Simulation summary

Crystal, Symmetry, Theory, Volume [Å³/atom], observed
Rb₂SbCl₆, No. 123, GGA-PBE, 32.1, "Rb2SbCl6 (Fm-3m): volume = 28.96 Å³/atom (293 K, diffraction)"